First-principles data

Crystal  Symmetry  System  observed  Functional  Remark  Highest optical phonon frequency at Γ [cm⁻¹]
ordered AgSn₀.₅Si₀.₅  Pmn2₁  -  -  PET-MAD-S 1.6 (machine-learned potential)  without LO-TO splitting  258
ordered GaTe₀.₂₅Se₀.₂₅S₀.₅  P3m1  uniaxial [11̄00] strain of +2%, laterally clamped  -  PET-OMAD-S+D3(BJ) (machine-learned potential)  without LO-TO splitting  329
PbZnSe2  -  sheet  -  DFT (PBE)  without LO-TO splitting  236
PbSi₅Ge₆  Cm  -  -  MACE-MPA-0 (machine-learned potential)  without LO-TO splitting  319
ordered LuTa₀.₅Nb₀.₅O₄  P2  -  -  MACE-MPA-0 (machine-learned potential)  without LO-TO splitting  777
NaFeN  P6₃mc  -0.5% isotropic strain within the (101̄0) plane  -  PET-OMat-S+D3(BJ) (machine-learned potential)  without LO-TO splitting  638
Ga2AlPAs2  Imm2  +1% biaxial strain in the (001) plane, other dimensions held  -  DFT (PBE)  without LO-TO splitting  392
ordered Ca₃Sn₀.₅Si₀.₅N  Fm3̄m  -  -  MACE-MPA-0 (machine-learned potential)  without LO-TO splitting  311
Ga₂Al₄NAs₅  P3m1  -  -  GFN1-xTB (tight binding)  without LO-TO splitting  568
HgO (mercury monoxide)  P3₂21  -1.5% isotropic strain within the (0001) plane  -  PBE+D3(BJ)  without LO-TO splitting  552
TiSi (titanium monosilicide)  Cmmm  +3% isotropic strain within the (001) plane  -  DFT-LDA  without LO-TO splitting  366
WSnSe₄  P6̄m2  -  -  rev-vdW-DF2  without LO-TO splitting  272
WS2  P63/mmc  +2.4% biaxial strain in the (0001) plane, other dimensions held  WS2 (P63/mmc): highest zone-centre phonon = 438 cm⁻¹ (at 300 K, by infrared reflectance, on a pressed pellet)  DFT-LDA  without LO-TO splitting  432
MgCdPI  P3m1  (0001) plane strained biaxially by +1%, remaining dimensions unchanged  -  PBEsol+D3(BJ)  without LO-TO splitting  403
ordered Hf₀.₅Zr₀.₅C  P4/mmm  -  -  PET-MAD-S 1.6 (machine-learned potential)  without LO-TO splitting  528
ZnGeCl₆  -  atomically thin sheet, fixed ZnGeBr₆ cell  -  PET-OMAD-S (machine-learned potential)  without LO-TO splitting  315